## alpha-strontium metasilicate [C2/c]
hybrid DFT (HSE06) results
calculated band gap: 6.40 eV

## PbVO3Cl [Pnma]
HSE06, corrected for spin-orbit coupling results
calculated band gap: 3.41 eV
measured: band gap 2.25 eV (powder, diffuse reflectance)

## Pr3Ga3Ge2O10S3 [P-62c]
r²SCANh results
remark: 4f levels left out
calculated band gap: 4.53 eV

## full-Heusler Ru2TiSi
SCAN results
calculated band gap: 0.21 eV
measured: band gap 0.24 eV (polycrystal)

## monoclinic chromous sulfide
revPBE+D3 results
remark: D3 may have made this false
calculated band gap: 0.00 eV

## corundum-type Mg4Ta2O9 [P-3c1], on the r2SCAN structure
r²SCANh results
calculated band gap: 5.73 eV

## AlSb (aluminium antimonide)
r²SCAN0 results
calculated band gap: 2.53 eV
measured: band gap 1.63 eV (300 K)

## Li2ZrF6 (dilithium hexafluorozirconate) [P-31m]
vdW-DF-cx results
calculated band gap: 6.86 eV